First-principles data

HSE06+D3(BJ) predicts that InGaS3 in Cmc21 (+1% strain applied along the [001] axis) has a calculated bandgap energy of 2.75 eV. In the lab, unstrained InGaS3 (P61) shows a band gap of 2.73 eV (imaging spectroscopic ellipsometry).

DFT-r2SCAN gives scheelite-type yttrium orthovanadate in I41/a (+2.4% biaxial strain parallel to (100), zero out-of-plane strain) (remark: doubtful) an electron effective mass m* of 3.01 m_0.

HLE16 predicts that Sr2CoN2O8 in C2/m has a total magnetic moment per atom of 0.23 μ_B/atom.

rVV10 predicts that Pb2VMo2Se10 in P-3m1 (in the unit cell of Sn2VMo2Se10) has an average nearest-neighbor distance of 2.706 Å and a mean distance d_avg of the 6 nearest atoms from the Pb site of 3.000 Å.

rev-vdW-DF2 predicts that ordered Zn0.5Hg0.5Se in P21/m has a bulk modulus of 18 GPa.

DFT-PBEsol predicts that H-type lanthanum disilicate (-1.5% strain applied along the [010] axis) has a volume per atom of 12.9 A^3/atom. Experiment gives unstrained La2Si2O7 (P-1) a volume of 13.17 Å³/atom (diffraction).

SevenNet-l3i5+D3(BJ) (machine-learned potential) predicts that Zr2TiS4Se2 in P3m1 (+3% strain applied along the [11-20] axis) has a volume per atom of 21.9 A^3/atom.

DFT-HSE06 predicts that YInCO in R-3m has a calculated E_g (direct) of 1.240 eV.